Simulation summary

Task: estimate the r²SCAN+SOC result for hexagonal C2 Pb1 Si1 Ti4 in No. 187.
Answer: density of electronic states g(E) within roughly 0.2 eV on either side of the Fermi level 0.397 states/eV per atom

Task: estimate the SCAN+rVV10 result for tetragonal Ag1 Al1 Si1 Te4 in No. 82 (uniaxial strain ε = +2.4% along [001]).
Answer: me* 0.47 m₀

Task: estimate the DFT-LDA result for tetragonal Cr1 Ni4 Pd2 Pt1 in No. 123 (remark: not the ground state).
Answer: volume 11.8 Å3/atom

Task: estimate the B3LYP result for rhombohedral Cu3 S3 Ta1 Te1 in No. 160.
Answer: calculated band gap 2.92 eV

Q: What does DFT (PBEsol) give for tetragonal Cl6 Na2 Sc1 Tl1 in No. 123?
A: The volume is 31.6 Å3/atom.

Task: estimate the DFT (PBEsol) result for ZrO2 in Pnma (at 1.5 GPa).
Answer: volume 20.7 Å3/atom
Experiment gives ZrO2 (P21/c) at ambient pressure a volume of 11.73 Å³/atom (298 K, diffraction).

Task: estimate the rev-vdW-DF2+SOC result for tetragonal Ag1 Ni2 S4 V1 in No. 111 (+2% equibiaxial strain in (001)).
Answer: net magnetization 0.20 μB/atom

Q: What does vdW-DF give for InGa6N4As3 in R3m?
A: The density of electronic states g(E) within roughly 0.4 eV on either side of the Fermi level is 0.101 states/eV per atom.

Task: estimate the r2SCAN meta-GGA result for hexagonal C1 Ta1 Ti2 in No. 194 (at 10 GPa).
Answer: calculated band gap 0.00 eV

Q: What does GW (G₀W₀@HSE06) give for monoclinic Ag1 Ga1 Hg2 S1 Se3 in No. 8?
A: The calculated lowest direct band-gap energy E_dir is 0.714 eV.

Q: What does HSE06 hybrid DFT give for BaScRhO6 in P-31c?
A: The calculated band gap is 0.00 eV.

Q: What does rev-vdW-DF2 give for hexagonal Mo1 Se6 W2 in No. 187 (+1.5% equibiaxial strain in (0001))?
A: The volume is 21.7 Å3/atom.

Task: estimate the HSE06 hybrid DFT result for tetragonal Cd2 Fe3 Sn1 in No. 123 (remark: doubtful: it includes the strain energy of another functional's geometry).
Answer: ΔEf 0.46 eV per atom

Task: estimate the r2SCAN meta-GGA result for orthorhombic Co2 Ta3 V1 in No. 42 (+1.5% [001] uniaxial strain, lateral dimensions fixed).
Answer: density of electronic states g(E) within roughly 0.2 eV on either side of the Fermi level 0.916 states/eV per atom, E_strained − E_unstrained 3.479 meV atom⁻¹ and uniaxial normal stress (compression negative) 4.922 GPa

Q: What does DFT (PBEsol) give for trigonal C2 Sn2 Ti1 Zr3 in No. 156 (+3.6% [11-20] uniaxial strain, lateral dimensions fixed)?
A: The density of electronic states g(E) within roughly 0.2 eV on either side of the Fermi level is 0.447 states/eV per atom, the E_strained − E_unstrained is 14.80 meV atom⁻¹ and the uniaxial normal stress (compression negative) is 7.644 GPa.

Task: estimate the DFT (PBEsol) result for L10 VPt.
Answer: density of electronic states g(E) within roughly 0.2 eV on either side of the Fermi level 0.701 states/eV per atom and average Fermi velocity 4.536 10⁵ m/s